{"compound": "Cu3Au-type MnNi3", "system": "+2% uniaxial deformation along [001]", "experiment": "unstrained MnNi3 (Pm-3m): volume = 11.60 Å³/atom (diffraction)", "method": "HISS", "volume [Å³ per atom]": 11.7}
{"compound": "Sr2CaSnTe2Se2", "space_group": "P2/m, no. 10", "system": "sheared by +1.2% between the [001] and [010] axes", "method": "DFT (PBEsol)", "mean electronic relative permittivity": 7.933, "long-wavelength refractive index (mean over directions)": 2.817}